## V2MoO8 (space group P21/m)
r²SCAN+rVV10 results
bulk modulus B: 91 GPa

## HfNi<sub>3</sub>Au<sub>2</sub> (space group No. 160)
r2SCAN results
bulk modulus B: 198 GPa

## Ti5In3 (space group P4/mmm)
r2SCAN results
bulk modulus B: 104 GPa

## RaNi<sub>2</sub>GeP (space group No. 129)
r2SCAN results
bulk modulus B: 69 GPa

## NiPtZn<sub>2</sub> (space group No. 57), spin-unpolarized
r²SCAN+rVV10 results
bulk modulus B: 184 GPa

## antiperovskite Sc<sub>3</sub>AlC (space group No. 221)
PBE results
bulk modulus B: 101 GPa

## SrEuBe<sub>2</sub>Si<sub>2</sub> (space group No. 164)
r2SCAN results
bulk modulus B: 63 GPa

## cubic ETO
PBE results
bulk modulus B: 177 GPa
expt.: bulk modulus = 180.9 GPa (cubic perovskite, powder, 300 K, high-pressure x-ray diffraction)